Relaxed structures from a DFT study of Be on Hf's site in HfO2 (P21/c)

They can include metastable forms and reference structures, such as a clean host or a free molecule. Learned potentials proposed many of the starting structures, and made any amorphous part.

A periodic cell (BeHf23O48, charge +2), relaxed in r2SCAN with forces of up to 0.40 eV/Å left:
72
Lattice="5.9776 -5.1817 -5.2301 5.9776 5.1817 -5.2301 3.3847 0 10.4407" pbc="T T T"
O 8.559 0.9 -7.074
Hf 10.168 -0.303 -6.734
Hf 7.32 2.397 -6.333
O 8.979 -1.799 -5.895
O 10.861 1.285 -5.404
O 6.274 -1.218 -5.174
O 11.37 -1.22 -5.116
O 6.268 3.903 -5.037
O 8.077 1.671 -4.47
Hf 9.737 2.806 -4.161
Hf 9.965 -2.274 -4.111
Hf 6.892 0.209 -3.732
Hf 12.065 0.278 -3.717
Be 6.933 4.342 -3.633
O 8.576 -0.989 -3.392
O 6.809 -4.272 -3.215
O 5.324 1.295 -2.756
O 10.453 1.349 -2.77
O 5.455 -3.912 -2.726
O 5.765 -1.35 -2.548
O 10.966 -1.29 -2.525
O 5.823 3.786 -2.504
O 7.649 -4.049 -2.032
O 7.679 0.913 -1.875
O 12.797 0.966 -1.876
O 2.478 0.916 -1.78
Hf 4.171 -0.175 -1.57
Hf 9.374 -0.181 -1.551
Hf 14.493 -0.165 -1.492
Hf 6.485 2.338 -1.114
Hf 6.384 -2.628 -1.009
O 3.052 -1.701 -0.801
O 8.127 -1.612 -0.788
O 8.116 3.563 -0.775
O 10.028 1.295 -0.151
O 4.868 1.3 -0.132
O 5.344 -1.214 0.107
O 10.488 -1.227 0.07
O 7.253 -3.482 0.684
O 12.393 1.693 0.738
O 7.216 1.719 0.764
Hf 8.923 -2.327 1.021
Hf 8.906 2.854 1.083
Hf 6.027 0.25 1.502
Hf 11.168 0.256 1.483
O 7.693 -0.889 1.807
O 7.741 4.321 1.845
O 2.5 -0.971 1.865
O 12.81 -0.944 1.878
O 9.575 -3.811 2.385
O 4.422 1.361 2.437
O 9.604 1.358 2.458
O 10.027 -1.283 2.649
O 4.898 -1.297 2.706
O 10.046 3.888 2.738
O 6.772 0.948 3.352
Hf 3.383 -0.245 3.647
Hf 8.465 -0.148 3.651
Hf 10.595 -2.733 3.949
Hf 5.598 -2.784 4.112
Hf 5.602 2.406 4.132
O 7.265 -1.605 4.427
O 7.298 3.543 4.458
O 9.15 -3.745 4.949
O 3.988 1.279 5.012
O 9.124 1.278 5.072
O 4.489 -1.24 5.315
O 6.314 1.714 5.987
Hf 8.076 -2.321 6.191
Hf 8.04 2.797 6.289
Hf 5.141 0.217 6.705
O 6.844 -0.866 7.016

A periodic cell (BeHf47O96, charge +2), relaxed in r2SCAN:
144
Lattice="-4.249 10.3634 -5.2171 -4.249 -10.3634 -5.2171 -6.8419 0 10.4537" pbc="T T T"
Be -7.541 -0.868 -8.827
O -7.649 0.902 -8.388
O -8.994 1.271 -7.926
O -8.637 -1.411 -7.702
O -6.846 1.083 -7.181
O -6.853 -4.28 -7.045
Hf -10.258 -0.295 -6.717
Hf -8.046 -2.848 -6.267
Hf -8.098 2.523 -6.159
O -6.373 -1.653 -5.966
O -6.365 3.515 -5.932
O -4.474 -8.963 -5.46
O -4.544 1.225 -5.37
O -9.617 1.258 -5.351
O -4.503 -3.919 -5.336
O -4.501 6.406 -5.327
O -9.141 -1.277 -5.084
O -7.265 1.644 -4.452
O -7.278 -3.5 -4.414
O -7.291 6.857 -4.419
Hf -5.56 -7.533 -4.223
Hf -10.697 -2.383 -4.091
Hf -5.583 -2.383 -4.117
Hf -5.566 2.783 -4.099
Hf -5.59 7.957 -4.12
Hf -8.483 -4.986 -3.693
Hf -3.351 -4.981 -3.687
Hf -8.478 0.181 -3.68
Hf -3.349 0.183 -3.681
Hf -3.376 5.381 -3.7
Hf -8.474 5.397 -3.65
O -6.769 -6.077 -3.408
O -11.887 -0.882 -3.368
O -6.778 -0.917 -3.364
O -6.795 4.243 -3.361
O -10.046 -3.861 -2.707
O -4.912 -3.87 -2.721
O -10.038 1.307 -2.721
O -4.915 1.303 -2.719
O -4.945 6.47 -2.712
O -4.477 -6.547 -2.491
O -4.442 -1.357 -2.482
O -9.571 -1.345 -2.47
O -9.596 3.827 -2.453
O -4.447 3.825 -2.49
O -7.735 -4.302 -1.812
O -2.589 -4.317 -1.824
O -7.708 0.872 -1.816
O -2.59 0.879 -1.816
O -7.726 6.06 -1.791
O -12.878 0.885 -1.731
Hf -6.052 -5.388 -1.533
Hf -11.155 -0.215 -1.499
Hf -6.004 -0.243 -1.506
Hf -6.014 4.947 -1.512
Hf -8.911 -2.809 -1.07
Hf -3.779 -2.83 -1.075
Hf -8.877 2.348 -1.097
Hf -3.79 2.353 -1.09
Hf -8.925 7.54 -1.066
O -7.202 -6.883 -0.754
O -12.311 -1.724 -0.772
O -7.197 -1.719 -0.768
O -2.061 -1.716 -0.772
O -7.195 3.454 -0.777
O -2.1 3.518 -0.792
O -7.204 8.648 -0.765
O -12.363 3.364 -0.633
O -10.472 -3.93 -0.103
O -5.36 -3.936 -0.109
O -5.33 1.244 -0.108
O -10.488 1.277 -0.099
O -10.472 6.419 -0.095
O -5.364 6.427 -0.094
O -9.999 -6.448 0.111
O -10.001 -1.256 0.136
O -4.861 -1.274 0.13
O -4.877 3.905 0.118
O -4.898 -6.441 0.164
O -9.967 3.938 0.15
O -8.174 -8.682 0.812
O -8.146 -3.498 0.812
O -8.16 1.701 0.806
O -2.971 1.669 0.778
O -8.159 6.912 0.82
Hf -6.491 -7.585 1.124
Hf -11.573 -2.39 1.09
Hf -6.434 -2.395 1.097
Hf -6.436 2.795 1.096
Hf -11.371 2.884 1.136
Hf -9.344 -4.967 1.517
Hf -9.315 0.199 1.524
Hf -4.192 0.206 1.527
Hf -9.296 5.438 1.56
O -7.624 -0.901 1.825
O -7.612 4.303 1.817
O -7.684 -6.131 1.893
O -12.838 -0.975 1.89
O -2.494 -0.916 1.853
O -12.778 4.151 1.882
O -10.898 -3.854 2.5
O -5.816 -3.883 2.523
O -10.936 1.326 2.471
O -5.754 1.307 2.492
O -10.909 6.502 2.52
O -10.461 -6.515 2.69
O -5.3 -1.352 2.744
O -10.456 -1.338 2.741
O -5.305 3.829 2.73
O -10.392 3.852 2.744
O -10.434 9.035 2.783
O -8.611 -4.351 3.437
O -8.609 0.847 3.414
O -3.387 0.911 3.385
O -8.581 6.062 3.43
Hf -12.007 -5.36 3.689
Hf -6.912 -5.428 3.731
Hf -11.966 -0.286 3.69
Hf -6.879 -0.237 3.704
Hf -11.988 4.948 3.729
Hf -6.87 4.953 3.704
Hf -9.87 -7.942 3.996
Hf -4.646 2.357 4.129
Hf -9.761 -2.832 4.161
Hf -9.781 2.336 4.154
Hf -9.781 7.552 4.166
O -8.063 -1.73 4.445
O -8.075 3.449 4.412
O -6.22 1.243 5.077
O -10.821 -6.419 5.319
O -10.851 -1.281 5.344
O -5.757 -1.274 5.368
O -10.864 3.888 5.353
O -10.82 9.066 5.449
O -9.007 -3.518 6.03
O -9.047 1.688 6.012
O -9.028 6.871 6.032
Hf -7.321 -2.381 6.343
Hf -7.339 2.803 6.267
Hf -5.106 0.189 6.753
O -8.509 4.29 7.038
O -8.49 -0.899 7.076
O -6.659 1.329 7.651
Hf -7.72 -0.198 8.99

A periodic cell (BeHf23O48, charge -1, atomic moments summing to 0.9 μB), relaxed in r2SCAN with forces of up to 0.15 eV/Å left:
72
Lattice="5.9776 -5.1817 -5.2301 5.9776 5.1817 -5.2301 3.3847 0 10.4407" pbc="T T T"
O 8.462 0.845 -7.017
Hf 10.256 -0.162 -6.805
Hf 7.296 -2.821 -6.28
Hf 7.303 2.374 -6.322
O 9.043 -1.698 -6.063
O 10.844 1.254 -5.293
O 11.367 -1.238 -5.155
O 6.226 -1.234 -5.11
O 6.269 3.911 -5.058
O 8.098 -3.421 -4.47
O 8.037 1.728 -4.43
Hf 9.754 -2.344 -4.173
Hf 9.768 2.807 -4.144
Hf 6.854 0.228 -3.71
Hf 11.982 0.222 -3.704
Be 6.97 4.29 -3.67
O 8.593 -0.841 -3.429
O 5.291 1.353 -2.737
O 10.415 1.358 -2.724
O 5.128 -3.721 -2.593
O 5.879 3.838 -2.558
O 5.829 -1.276 -2.506
O 10.907 -1.309 -2.504
O 7.654 -4.213 -1.763
O 2.512 0.884 -1.818
O 7.627 0.911 -1.826
O 12.727 0.906 -1.838
Hf 4.209 -0.22 -1.541
Hf 9.326 -0.2 -1.531
Hf 14.467 -0.156 -1.51
Hf 6.401 -2.795 -1.129
Hf 6.438 2.377 -1.083
O 3.045 -1.724 -0.805
O 8.145 -1.669 -0.802
O 8.14 3.498 -0.779
O 4.883 1.26 -0.132
O 9.971 1.265 -0.123
O 5.341 -1.246 0.115
O 10.484 -1.248 0.107
O 7.201 -3.477 0.761
O 7.192 1.72 0.794
O 12.277 1.723 0.789
Hf 8.912 -2.371 1.061
Hf 8.895 2.833 1.096
Hf 6.004 0.226 1.515
Hf 11.12 0.22 1.525
O 7.706 -0.892 1.805
O 12.848 -0.864 1.793
O 7.72 4.321 1.819
O 2.507 -0.974 1.85
O 9.569 -3.87 2.429
O 9.552 1.342 2.482
O 4.449 1.352 2.468
O 4.896 -1.306 2.706
O 10.019 -1.337 2.713
O 10.038 3.859 2.738
O 6.768 0.903 3.385
Hf 3.302 -0.193 3.654
Hf 8.463 -0.23 3.695
Hf 5.568 -2.782 4.145
Hf 5.582 2.382 4.11
O 7.239 -1.658 4.426
O 7.307 3.493 4.414
O 9.001 -3.785 4.967
O 4.021 1.273 5.068
O 9.108 1.263 5.088
O 4.476 -1.251 5.343
O 6.323 1.719 5.997
Hf 8.079 -2.438 6.312
Hf 8.02 2.823 6.283
Hf 5.159 0.209 6.727
O 6.868 -0.884 7.03

A periodic cell (BeHf23O48, charge +2), relaxed in HSE06:
72
Lattice="5.9776 -5.1817 -5.2301 5.9776 5.1817 -5.2301 3.3847 0 10.4407" pbc="T T T"
O 8.562 0.906 -7.08
Hf 10.17 -0.297 -6.734
Hf 7.324 2.398 -6.331
O 8.983 -1.794 -5.893
O 10.865 1.286 -5.405
O 6.269 -1.215 -5.179
O 11.366 -1.224 -5.121
O 6.276 3.91 -5.03
O 8.082 1.658 -4.477
Hf 9.73 2.804 -4.16
Hf 9.957 -2.279 -4.109
Hf 6.892 0.205 -3.73
Hf 12.067 0.276 -3.721
Be 6.93 4.338 -3.634
O 8.566 -1.003 -3.385
O 6.805 -4.28 -3.195
O 10.456 1.347 -2.767
O 5.504 -3.92 -2.747
O 5.327 1.298 -2.747
O 5.758 -1.348 -2.549
O 10.962 -1.289 -2.529
O 5.834 3.792 -2.515
O 7.618 -4.062 -2.059
O 7.683 0.92 -1.881
O 12.801 0.973 -1.883
O 2.476 0.917 -1.78
Hf 4.17 -0.173 -1.569
Hf 9.373 -0.18 -1.553
Hf 14.498 -0.158 -1.487
Hf 6.484 2.342 -1.115
Hf 6.385 -2.627 -1.01
O 3.055 -1.703 -0.799
O 8.126 -1.609 -0.783
O 8.11 3.572 -0.767
O 4.867 1.3 -0.127
O 10.031 1.296 -0.147
O 5.339 -1.214 0.108
O 10.487 -1.224 0.067
O 7.26 -3.492 0.673
O 12.397 1.687 0.731
O 7.217 1.712 0.758
Hf 8.923 -2.33 1.02
Hf 8.905 2.852 1.084
Hf 6.023 0.248 1.503
Hf 11.172 0.255 1.485
O 7.687 -0.896 1.814
O 2.485 -0.976 1.865
O 12.809 -0.951 1.887
O 7.739 4.315 1.856
O 9.577 -3.813 2.389
O 4.415 1.357 2.439
O 9.606 1.359 2.462
O 10.022 -1.28 2.644
O 4.884 -1.296 2.704
O 10.045 3.889 2.736
O 6.771 0.953 3.348
Hf 3.368 -0.235 3.645
Hf 8.465 -0.145 3.651
Hf 10.602 -2.728 3.949
Hf 5.598 -2.78 4.111
Hf 5.604 2.41 4.137
O 7.263 -1.6 4.433
O 7.302 3.549 4.467
O 9.163 -3.738 4.951
O 3.993 1.282 5.016
O 9.126 1.283 5.078
O 4.483 -1.24 5.31
O 6.316 1.715 5.986
Hf 8.079 -2.326 6.192
Hf 8.046 2.799 6.292
Hf 5.143 0.215 6.702
O 6.842 -0.868 7.019

A periodic cell (BeHf23O48, charge +2), relaxed in DD-RSH-CAM with forces of up to 0.12 eV/Å left:
72
Lattice="5.9776 -5.1817 -5.2301 5.9776 5.1817 -5.2301 3.3847 0 10.4407" pbc="T T T"
O 8.569 0.915 -7.093
Hf 10.168 -0.293 -6.732
Hf 7.328 2.4 -6.33
O 8.979 -1.788 -5.883
O 10.872 1.292 -5.403
O 6.258 -1.213 -5.178
O 11.357 -1.219 -5.119
O 6.272 3.899 -5.016
O 8.089 1.646 -4.493
Hf 9.725 2.799 -4.159
Hf 9.961 -2.272 -4.107
Hf 6.898 0.203 -3.733
Hf 12.071 0.276 -3.72
Be 6.924 4.325 -3.624
O 8.57 -1 -3.377
O 6.794 -4.302 -3.172
O 5.338 1.29 -2.754
O 10.468 1.348 -2.767
O 5.514 -3.924 -2.741
O 5.751 -1.351 -2.549
O 10.955 -1.288 -2.526
O 5.821 3.783 -2.51
O 7.604 -4.068 -2.059
O 7.689 0.928 -1.893
O 12.806 0.984 -1.896
O 2.487 0.93 -1.8
Hf 4.169 -0.172 -1.575
Hf 9.37 -0.177 -1.554
Hf 14.49 -0.153 -1.489
Hf 6.492 2.342 -1.116
Hf 6.385 -2.621 -1.007
O 3.049 -1.688 -0.784
O 8.122 -1.601 -0.775
O 8.107 3.576 -0.753
O 10.044 1.296 -0.151
O 4.881 1.302 -0.132
O 5.332 -1.216 0.11
O 10.477 -1.226 0.069
O 7.262 -3.495 0.666
O 7.225 1.702 0.746
O 12.405 1.677 0.716
Hf 8.918 -2.331 1.019
Hf 8.9 2.852 1.086
Hf 6.027 0.246 1.502
Hf 11.178 0.254 1.485
O 7.682 -0.902 1.824
O 2.469 -1.002 1.885
O 12.804 -0.962 1.901
O 7.734 4.309 1.868
O 9.592 -3.81 2.379
O 4.422 1.355 2.431
O 9.618 1.36 2.458
O 10.013 -1.274 2.644
O 4.87 -1.292 2.707
O 10.034 3.894 2.744
O 6.777 0.967 3.333
Hf 3.362 -0.237 3.648
Hf 8.46 -0.139 3.648
Hf 10.605 -2.721 3.936
Hf 5.602 -2.777 4.112
Hf 5.607 2.414 4.138
O 7.258 -1.588 4.445
O 7.298 3.561 4.481
O 9.168 -3.73 4.936
O 4.003 1.284 5.008
O 9.135 1.285 5.071
O 4.472 -1.241 5.314
O 6.324 1.702 5.969
Hf 8.077 -2.328 6.186
Hf 8.044 2.795 6.292
Hf 5.147 0.214 6.699
O 6.836 -0.879 7.029
